| Formula | Space group | System | Theory | Remark | Result | measured |
|---|---|---|---|---|---|---|
| orthorhombic ZnCu2SiSe2Te2 | Fmm2 | - | sX-LDA | - | calculated largest eigenvalue gap in the neighborhood of the Fermi level 0.772 eV; calculated E_LUMO − E_HOMO 0.772 eV | - |
| triclinic MoNaO2 | P-1 | neutral O-site vacancy (site 4 of 4), 32-atom supercell | HSE06 | - | calculated largest eigenvalue gap in the neighborhood of the Fermi level 1.049 eV; calculated E_LUMO − E_HOMO 1.049 eV | - |
| orthorhombic Al5GaPAs5 | Pmm2 | neutral As-site vacancy (site 4 of 5), 24-atom supercell | HSE06 | - | calculated largest eigenvalue gap in the neighborhood of the Fermi level 0.909 eV; calculated E_LUMO − E_HOMO 0.000 eV | - |
| triclinic Ga3BAs4 | P1 | neutral As-on-Ga antisite (site 2 of 3), 32-atom supercell | DD-r2SCANH | - | calculated largest eigenvalue gap in the neighborhood of the Fermi level 0.442 eV; calculated E_LUMO − E_HOMO 0.324 eV | - |
| Sc2S2Se | Immm | Y substituting for Sc, 1 in 18 | PBE0 | - | calculated largest eigenvalue gap in the neighborhood of the Fermi level 2.957 eV; calculated E_LUMO − E_HOMO 2.957 eV | - |
| triclinic Zn4Cd3Te7 | P1 | Bi dopant on a Te site (site 3 of 7), substituted fraction x = 1/14 | HSE06 | - | calculated largest eigenvalue gap in the neighborhood of the Fermi level 1.114 eV; calculated E_LUMO − E_HOMO 0.000 eV | - |
| paraelectric barium aluminate | - | As dopant on an O site (5-fold site), dopant: As, 12.5% | r2SCAN+D4 | - | calculated largest eigenvalue gap in the neighborhood of the Fermi level 2.319 eV; calculated E_LUMO − E_HOMO 0.696 eV | undoped BaAl2O4 (P63): band gap = 5.8 eV (approximate) |
| rhombohedral zinc hexafluorotitanate | R-3 | - | M06-2X | - | calculated largest eigenvalue gap in the neighborhood of the Fermi level 10.83 eV; calculated E_LUMO − E_HOMO 10.83 eV | - |
| orthorhombic Ga2Os | Fddd | Cd dopant on a Ga site, substituted fraction x = 1/24 | HSE06 | - | calculated largest eigenvalue gap in the neighborhood of the Fermi level 1.074 eV; calculated E_LUMO − E_HOMO 0.000 eV | - |
| NaInP | C2/m | - | HSE06 | - | calculated largest eigenvalue gap in the neighborhood of the Fermi level 0.985 eV; calculated E_LUMO − E_HOMO 0.985 eV | - |
| Mn3WO6 | R-3 | neutral Mn vacancy, 40-atom cell | HSE06 | not the ground state; doubtful | calculated largest eigenvalue gap in the neighborhood of the Fermi level 1.687 eV | - |
| tetragonal MoLa2O5 | I4/m | - | HSE06 | - | calculated largest eigenvalue gap in the neighborhood of the Fermi level 1.402 eV; calculated E_LUMO − E_HOMO 1.311 eV; highest spin moment of any atom 0.385 Bohr magnetons | - |
| rhombohedral GaIn3P4 | R3m | - | GW (G0W0@r2SCAN) | - | calculated largest eigenvalue gap in the neighborhood of the Fermi level 1.349 eV; calculated E_LUMO − E_HOMO 1.349 eV | In0.75Ga0.25P (P63mc): band gap = 1.6 eV (nanostructure, 10 K, photoluminescence assigned to band-to-band emission) |
| monoclinic Mo2SSe2Te | Cm | As dopant on a Te site (site 2 of 2), substituted fraction x = 1/4 | HSE06+D3(BJ) | doubtful | calculated largest eigenvalue gap in the neighborhood of the Fermi level 0.526 eV | - |
| monoclinic IrTaO4 | C2/m | - | HSE06 | - | calculated largest eigenvalue gap in the neighborhood of the Fermi level 2.787 eV; calculated E_LUMO − E_HOMO 2.787 eV | - |
| YScN2 | C2 | C substituting for N (site 1 of 3), 1 in 24 | HSE06 | - | calculated largest eigenvalue gap in the neighborhood of the Fermi level 0.706 eV; calculated E_LUMO − E_HOMO 0.000 eV | - |